Calculated properties

HSE06 gives ω-Nb (under uniaxial strain of -1.5% in the [1-100] direction) an average volume per atom of 18 Å³/atom. As measured, unstrained Nb (Im-3m) has a volume of 17.98 Å³/atom (diffraction). r2SCAN+D3(BJ) predicts that Hg2SbPO4I2 (Pm, no. 6) has an average volume per atom of 22 Å³/atom. HSE12s predicts that Si2GeC (P-4m2, no. 115) has an average volume per atom of 15 Å³/atom. LDA predicts that Heusler AlCu2Hf has an average volume per atom of 14 Å³/atom.